Simulation summary

trigonal YHBrI (space group #164)
functional: MS0
remark: doubtful: differences from other cells or methods may come from unequal k-meshes, smearings or other settings
electron effective mass m*: 0.97 m_e

triclinic MgBeSi2As3P (space group #1)
functional: DFT (PBEsol)
electron effective mass m*: 0.43 m_e

tetragonal Ba2La4As3N2 (space group #139), (101) surface plane, t_film = 4.8 Å
functional: vdW-DF3-opt2
remark: doubtful: it includes the strain energy of another functional's geometry
surface energy γ: 0.68 J/m2

orthorhombic Ba2Cu3O5 (space group #65)
functional: DFT (PBEsol)
near-Fermi-level density of states (DOS, window half-width ≈ 0.2 eV): 0.331 states/eV per atom
Hill shear modulus: 47.04 GPa
aggregate Young's modulus Y (VRH): 122.7 GPa
Voigt-Reuss-Hill Poisson ratio ν_VRH: 0.305
isotropic aggregate VP: 5.198 km s⁻¹
polycrystalline transverse sound velocity: 2.756 km s⁻¹

rhombohedral Cd2Zn5Te7 (space group #160), Tl incorporated on the Cd sublattice (site 1 of 2), sublattice concentration 1/6
functional: HSE06 hybrid DFT
theoretical largest energy gap near the Fermi level: 0.730 eV
theoretical HOMO-LUMO gap: 0.301 eV
total spin moment ms of the cell: 1 μB
largest local spin magnetic moment μ_spin: 0.181 μB

open-framework silicon (Si24), Zn at a substitutional site (site 1 of 3), sublattice concentration 1/60
functional: DFT-LDA
remark: doubtful: the moment doesn't fit the electron count, so bands are partly filled on this k-mesh
theoretical largest energy gap near the Fermi level: 0.230 eV
theoretical HOMO-LUMO gap: 0.000 eV
experiment: undoped Si (Cmcm): band gap = 1.29 eV (powder, optical absorption edge)

Sr2MnZnO2S2 (space group Cm)
functional: DFT (PBEsol)
largest local spin magnetic moment μ_spin: 3.559 μB

tetragonal MgCu5O8 (space group #119), Ag incorporated on the Cu sublattice (4-fold site), sublattice concentration 1/10
functional: r2SCAN meta-GGA
remark: not the ground state
largest local spin magnetic moment μ_spin: 0.968 μB